formula, symmetry, case, theory, remark, average volume per atom [Å³/atom], experimental value
CdP2, Pna21, +1% biaxial strain in the (100) plane, PET-MAD-S 1.6 (machine-learned potential), -, 24, unstrained CdP2 (Pna21): volume = 23.07 Å³/atom (diffraction)
Sr₂HgAsSb, "Cmc2₁, No. 36", +0.5% biaxial strain in the (001) plane, HSE06, -, 31, -
In₂Ga₄AlSb₇, "R3m, No. 160", +3% biaxial strain in the (11-20) plane, r2SCAN, -, 32, -
Ti₂GeN, "R3̄m, No. 166", -, HSE06, -, 13, -
Ca₂CuAgNiO₂S₂, "I4̄m2, No. 119", -, PET-OMat-S (machine-learned potential), -, 15, -
Zr₃TaSn₂, "P3̄m1, No. 164", -, PBEsol, -, 21, -
Ni₃AgCu₄In₄, "P3m1, No. 156", -, SG4, -, 15, -
TaCo₆Ge₅, "Cmmm, No. 65", -, PBEsol, -, 12, -
Ti₃Co₄Cu, "R3̄m, No. 166", -, EAM (force field), -, 14, -
In₂Al₄Sb₃As₃, "P3m1, No. 156", -, r2SCAN, -, 28, -
CoIr₂Al₂, "I4/mmm, No. 139", -, PBEsol, -, 14, -
MgCu₃S₂TeSe, "Pm, No. 6", -, PET-OMat-S (machine-learned potential), -, 21, -
RbGeBi, "P6₃mc, No. 186", -, r2SCAN+D3(BJ), -, 36, -
CaCu₂O₃, "Pmmn, No. 59", +3% uniaxial strain along [100], optB88-vdW, -, 13, -
Al₇P₄As₃, "R3m, No. 160", -, vdW-DF-C09, -, 22, -
BiSbO₄, "Cmmm, No. 65", -, r2SCAN, -, 14, "BiSbO4 (C2/c): volume = 12.86 Å³/atom (293 K, diffraction)"
Ta₄Ag, "I4/m, No. 87", -, SevenNet-l3i5 (machine-learned potential), doubtful: it relaxed to a cell whose proportions differ from the given one's by over 8%, 18, -
Cu₃AsS₂Se₂, "Fmm2, No. 42", -, CHGNet 0.3.0 (machine-learned potential), -, 20, -
In₂GaBP₄, "I4̄2m, No. 121", -, HSE06, -, 20, -
beta-GaS, P63/mmc, -1.5% uniaxial strain along [11-20], CHGNet 0.3.0+D3(BJ) (machine-learned potential), -, 21, unstrained GaS (P63/mmc): volume = 21.57 Å³/atom (diffraction)
K₂CuAuCl₆, "I4/mmm, No. 139", +0.5% biaxial strain in the (001) plane, HSE06, -, 28, -
YFeGa, "P4/nmm, No. 129", -, MACE-MPA-0 (machine-learned potential), -, 19, -
Ca₂BiNbO₆, "C2/m, No. 12", -2% uniaxial strain along [010], HSE06, -, 14, -
Co₈Fe₄SnSi₃, "Pm3̄m, No. 221", -, SevenNet-0 (machine-learned potential), -, 12, -
GeSi₈C, "R3m, No. 160", -, PBEsol, -, 18, -
TiCu₆Al, "Pmm2, No. 25", -, PBEsol, -, 12, -
Be₄ZnSe₅, "I4̄m2, No. 119", -, HSE06, -, 18, -
PbCdSn₂Te₄, "P2/m, No. 10", -, SCAN, -, 31, -
AlTa₃C₄, "C2/m, No. 12", -, PBEsol, -, 11, -
ordered Hf₀.₇₅Ti₀.₂₅O₂, "Pmmm, No. 47", at 4.5 GPa, rev-vdW-DF2, -, 10, -
Pb₂Sn₄ZnCdTe₈, "Fmmm, No. 69", -, PBEsol, -, 30, -
TaGe₂, "Pnma, No. 62", -, HSE06, -, 17, TaGe2 (P6222): volume = 15.79 Å³/atom (diffraction)